{"formula": "Ba-La-Pd-Au compound BaLaPd6Au4", "sg": "No. 71", "xc": "PBEsol", "average volume per atom [A^3/atom]": 19.4}
{"formula": "rhombohedral LaAlO3", "sg": "R-3c", "xc": "PET-MAD-S 1.6 (machine-learned potential)", "average volume per atom [A^3/atom]": 10.8, "measured": "volume = 11.05 Å³/atom (diffraction)"}
{"formula": "10H-SiC", "sg": "P3m1", "xc": "GFN1-xTB (tight binding)", "average volume per atom [A^3/atom]": 11.3, "measured": "volume = 10.34 Å³/atom (diffraction)"}
{"formula": "B2 MnRh", "xc": "r2SCAN", "average volume per atom [A^3/atom]": 13.8, "measured": "volume = 14.10 Å³/atom (diffraction)"}
{"formula": "In-Sn compound In5Sn", "sg": "No. 12", "xc": "SevenNet-l3i5 (machine-learned potential)", "average volume per atom [A^3/atom]": 27.7}
{"formula": "cubic AuCaBi", "xc": "PBEsol", "average volume per atom [A^3/atom]": 26.8, "measured": "volume = 26.80 Å³/atom (diffraction)"}
{"formula": "V-Mo compound V4Mo", "sg": "No. 166", "case": "at 16 GPa", "xc": "AM05", "average volume per atom [A^3/atom]": 12.5}
{"formula": "Co-In compound CoIn2", "sg": "No. 123", "xc": "r2SCAN", "average volume per atom [A^3/atom]": 19.2, "measured": "CoIn2 (Fddd): volume = 18.46 Å³/atom (diffraction)"}
{"formula": "Co-Zn-Al compound Co3ZnAl2", "sg": "No. 123", "xc": "r2SCAN", "average volume per atom [A^3/atom]": 11.3}
{"formula": "ordered Sc3Si0.5Ge0.5C", "sg": "No. 225", "xc": "PBEsol", "average volume per atom [A^3/atom]": 16.9}
{"formula": "VWN2 (vanadium tungsten nitride)", "sg": "No. 25", "xc": "LDA", "average volume per atom [A^3/atom]": 9.1}
{"formula": "YPdCu4", "sg": "R3m", "xc": "PBEsol", "average volume per atom [A^3/atom]": 14.6}